Calculations on Mn2FeNi9 (space group Cmmm) with MACE-MPA-0 (machine-learned potential) yield an atomic volume of 11 A^3/atom.

Calculations on monoclinic ordered PbS₀.₉Se₀.₁ (space group C2/m) (uniaxial strain ∥ [001]: +4.5%) with r2SCAN (remark: doubtful: the cell's symmetry or starting geometry may have kept it from a lower structure) yield a mean distance to the closest neighbouring atom of 2.971 Å, a shortest bond length from S to its first coordination sphere of 2.959 Å and a longest S bond length in the first coordination shell of 3.055 Å.

Calculations on trigonal lanthanum lutetium oxide (LaLuO₃) (space group P3m1) (-1.6% (0001) biaxial strain) with MACE-MPA-0 (machine-learned potential) yield an atomic volume of 14 A^3/atom.

With r2SCAN, we obtain for tetragonal lanthanum niobate (LaNbO₄) (space group P4̄m2) (using the YNbO₄ cell parameters) a conduction-band effective mass of 0.79 mₑ.

With revPBE, we obtain for orthorhombic Ag₆InSn (space group Pmm2) (remark: doubtful) a N(E) within ~0.2 eV of E_F of 0.334 states/eV per atom.

With PBEsol, we obtain for monoclinic Ir₃AuAlB₇ (space group Pm) a N(E) within ~0.4 eV of E_F of 0.258 states/eV per atom.

Calculations on NaLaHf2O6 (space group Cmmm) with r2SCAN yield a heat of formation of -3.5 eV per atom.

Calculations on GdYTe2 (space group P-6m2) with PBEsol yield a lattice parameter along the a axis of 4.060 Å, a cell length c of 8.057 Å, a mass density of 7.238 g cm⁻³, a mean distance to the closest neighbouring atom of 3.083 Å, a shortest bond length from Te to its first coordination sphere of 3.075 Å and a longest Te bond length in the first coordination shell of 3.106 Å.

With SevenNet-0 (machine-learned potential), we obtain for rhombohedral CuAuO₂ (space group R3̄m) an atomic volume of 14 A^3/atom.

Experiment gives KI (Fm-3m) a volume of 44.09 Å³/atom (diffraction). With PBE, we obtain for CsCl-type potassium iodide an atomic volume of 41 A^3/atom.

Calculations on hexagonal Ba₃SSe₂ (space group P6̄m2) with PET-OMat-S+D3(BJ) (machine-learned potential) yield a heat of formation of -2.1 eV per atom.

Calculations on orthorhombic ordered In₀.₅Ga₀.₅P₀.₅Sb₀.₅ (space group Pmm2) with r2SCAN yield an atomic volume of 27 A^3/atom.

Calculations on orthorhombic MnIr₃ (space group Cmcm) with PBEsol yield a magnetization M of 0.0 μB/atom.

With r2SCAN, we obtain for monoclinic Fe₃CoNi₈ (space group P2/m) a N(E) within ~0.4 eV of E_F of 0.560 states/eV per atom, a spin polarization around the Fermi energy of -47.51 % and a largest local magnetic moment (spin contribution) of 3.197 Bohr magnetons.

With PBE, we obtain for monoclinic ordered Mg₀.₆Cd₀.₂Hg₀.₂S₀.₂Se₀.₈ (space group Pm) (+1.2% (001) biaxial strain) a directionally averaged hole effective mass (harmonic mean) of 0.272 mₑ.

With r2SCAN, we obtain for cubic Sr₂TiFeO₆ (space group Fm3̄m) a N(E) within ~0.2 eV of E_F of 0.142 states/eV per atom, a spin polarization around the Fermi energy of 99.91 % and a largest local magnetic moment (spin contribution) of 3.264 Bohr magnetons.

With PBEsol, we obtain for monoclinic SnPtTe₄ (space group P2/m) ([010] axis strained by +2.4%, remaining dimensions unchanged) a mean distance to the closest neighbouring atom of 2.770 Å, a shortest bond length from Te to its first coordination sphere of 2.718 Å and a longest Te bond length in the first coordination shell of 3.013 Å.

With PBEsol, we obtain for half-Heusler TaFeSb (-1% (001) biaxial strain) a wavenumber of the lowest-lying optical phonon at the Brillouin zone centre (negative if imaginary) of 179.7 cm-1, a mean clamped-ion dielectric constant of 20.82 and an orientationally averaged refractive index in the long-wavelength limit of 4.563.

Calculations on orthorhombic Co₃NiSi₈ (space group Cmmm) (-4.5% (001) biaxial strain) with GFN1-xTB (tight binding) yield an atomic volume of 13 A^3/atom.

Calculations on orthorhombic ordered HfTa₀.₅Nb₀.₅C₂ (space group Imma) (ordered, space group Imma, 62% unlike pairs) with WC (remark: doubtful: it includes the strain energy of another functional's geometry) yield a ΔE vs. P2/m order of 12.07 meV atom⁻¹.

Measurements on InAs (F-43m) find a volume of 27.79 Å³/atom (diffraction). Calculations on wurtzite InAs (space group P63mc) with PBEsol yield an atomic volume of 28 A^3/atom.

Calculations on tetragonal TiAuAg₂ (space group P4/mmm) with PBEsol yield a heat of formation of 0.0 eV per atom.

Calculations on orthorhombic Al₃P₂As (space group Imm2) (uniaxial strain ∥ [001]: +2%) with GFN1-xTB (tight binding) yield an atomic volume of 22 A^3/atom.

With HSEsol, we obtain for tetragonal ordered PbZr₀.₅Ti₀.₅O₃ (space group P4/mmm) a calculated minimum direct band gap of 3.244 eV.